Computed values

| Compound | Space group | System | Method | Remark | Result | experimental value |
|---|---|---|---|---|---|---|
| orthorhombic MoNbReSe<sub>8</sub>W | Pmm2 | - | r2SCAN | - | density of states within about 0.4 eV of the Fermi level 0.399 states/eV per atom | - |
| HfTaS2Se2 | C2/m | -2.25% biaxial strain in the (100) plane | r2SCAN+D3(BJ) | - | density of states within about 0.2 eV of the Fermi level 0.313 states/eV per atom; energy relative to the unstrained cell 13.31 meV/atom; mean in-plane stress, positive in tension -4.375 GPa | - |
| InGaPAs | Cm | - | HSE06@PBE | - | computed band gap 0.8 eV | - |
| orthorhombic Ge<sub>4</sub>Se<sub>5</sub>Sn | Immm | -1% [001] uniaxial strain | PBEsol | - | computed band gap 0.0 eV | - |
| tetragonal La<sub>3</sub>N<sub>3</sub>P<sub>2</sub>Pt<sub>2</sub> | I4/mmm | fixed La<sub>3</sub>Ni<sub>2</sub>N<sub>3</sub>P<sub>2</sub> cell | r2SCAN | - | computed band gap 0.0 eV | - |
| K3O4F | I4/mmm | - | SevenNet-0 (machine-learned potential) | - | lowest optical phonon at the zone centre (negative if imaginary) 27.56 cm⁻¹ | - |
| CaVI4 | P2/m | - | DSH | - | largest spin moment on one atom 2.736 μB | - |
| rhombohedral Ag<sub>3</sub>Cu<sub>2</sub>In<sub>2</sub>Ni | R3m | - | r2SCAN | - | density 9.598 g/cm³; mean distance to the nearest neighbour 2.629 Å; lattice constant a 4.472 Å; lattice constant c 22.15 Å; mean distance from the In site to its first shell of neighbours 2.891 Å | - |
| body-centered cubic Ag | - | P = 2.5 GPa | r2SCAN | - | volume 17 Å³ per atom | Ag (Fm-3m) at ambient pressure: volume 17.05 Å³/atom (293 K, diffraction) |
| rhombohedral La<sub>2</sub>STe<sub>2</sub> | R-3m | biaxially strained by +3% in the (0001) plane, cell otherwise fixed | r2SCAN+D4 | - | mean electron effective mass 0.80 electron masses | - |
| KNaAl2Ge2 | P4mm | - | PET-OMAD-S (machine-learned potential) | - | bulk modulus 24 GPa | - |
| orthorhombic Cd<sub>2</sub>MgS<sub>2</sub>Se | Imm2 | - | PBE0@PBE | - | computed smallest direct gap 3.200 eV | - |
| tetragonal MnOsTa<sub>2</sub> | P4/mmm | - | PET-OMat-S (machine-learned potential) | - | volume 15 Å³ per atom | - |
| orthorhombic Ba<sub>2</sub>O<sub>5</sub>Pd<sub>3</sub> | Cmmm | P = 15 GPa | OFR2 | - | density of states within about 0.2 eV of the Fermi level 0.552 states/eV per atom | - |
| Cs2PbF6 | Fm-3m | on the lattice of Cs2SnF6 | r2SCAN | - | mean electron effective mass 1.12 electron masses | - |
| Y5S6 | C2/m | +1.12% shear strain between [010] and [001] | PET-OMat-S (machine-learned potential) | - | energy relative to the unstrained cell 0.389 meV/atom; shear stress 0.488 GPa | - |
| W2C | P-31m | +1% biaxial strain in the (11-20) plane | r2SCAN | - | lattice constant a 5.264 Å; lattice constant c 4.796 Å; density 16.59 g/cm³; mean distance to the nearest neighbour 2.107 Å; shortest distance from C to its first shell of neighbours 2.096 Å; longest distance from C to its first shell of neighbours 2.133 Å | unstrained W2C (hexagonal): density 17.34 g/cm³ (theoretical); unstrained W2C (ε-Fe2N type, P-31m): a = 5.184, c = 4.721 Å (powder, quenched from 2370-2670 K, neutron diffraction) |
| Hf2MnTe4 | C2/m | - | HSE06 | - | computed band gap 0.0 eV | - |
| tetragonal AuCu<sub>2</sub>GaSe<sub>4</sub> | I-42m | (100) in-plane biaxial strain of -2% | r2SCAN | doubtful: the average over energy may be far from the value at the Fermi level itself, and can even change the other way | density of states within about 0.2 eV of the Fermi level 0.587 states/eV per atom | - |
| monoclinic SSe<sub>7</sub>TiV<sub>3</sub> | Pm | fixed TiMo<sub>3</sub>SSe<sub>7</sub> cell | HSE12s | - | largest spin moment on one atom 1.316 μB | - |
| orthorhombic Na<sub>2</sub>Se<sub>3</sub>Si | Cmc2<sub>1</sub> | - | r2SCAN | - | volume 28 Å³ per atom | - |
| monoclinic CdLi<sub>2</sub>Se<sub>3</sub>SiTe | Cm | P = 0.5 GPa | PBEsol | - | volume 25 Å³ per atom | - |
| 1T-VSe2 | P-3m1 | at 0.5 GPa | LDA | - | density of states within about 0.2 eV of the Fermi level 0.785 states/eV per atom; mean Fermi velocity 2.803 10⁵ m/s; spin polarisation near the Fermi level -0.07 %; largest spin moment on one atom 0.406 μB | - |
| trigonal AlAsBN | P3m1 | fixed AlBNP cell | optB88-vdW | - | computed band gap 0.0 eV | - |
| Mn4HgO5 | I4/m | - | PBEsol+DMFT | - | largest lasting moment of a d shell in the paramagnet 4.809 μB; largest instantaneous moment of a d shell 4.829 μB | - |
| rhombohedral InMg<sub>2</sub>O<sub>6</sub>V | R3 | - | TM | - | hole mass (harmonic mean over directions) 1.223 m_e | - |
| ZrIr7 | Fm-3m | +2% uniaxial strain along [110] | LAK | - | density of states within about 0.2 eV of the Fermi level 0.688 states/eV per atom | - |
| rhombohedral O<sub>2</sub>SeY<sub>4</sub> | R-3m | biaxially strained by +1% in the (11-20) plane, cell otherwise fixed | r2SCAN+SOC | - | density of states within about 0.2 eV of the Fermi level 0.432 states/eV per atom | - |
| monoclinic C<sub>2</sub>HgN<sub>2</sub>Se<sub>2</sub> | C2/m | fixed C<sub>2</sub>HgN<sub>2</sub>S<sub>2</sub> cell | rev-vdW-DF2 | - | hole mass (harmonic mean over directions) 0.805 m_e | - |
| Pd4Au5 | C2/m | - | r2SCAN | - | density 15.90 g/cm³; mean distance to the nearest neighbour 2.828 Å; lattice constant b 4.030 Å; β of the conventional cell 108.1 °; mean distance from the Au site to its 12 nearest neighbours 2.851 Å | - |
| rhombohedral At<sub>2</sub>FLa | R3m | - | rev-vdW-DF2 | without LO-TO splitting | highest zone-center phonon frequency 248 cm⁻¹ | - |
| orthorhombic Al<sub>3</sub>Cu<sub>2</sub>NiSc<sub>2</sub>Zr | Amm2 | (100) in-plane biaxial strain of +2.25% | TASK | - | computed band gap 0.0 eV | - |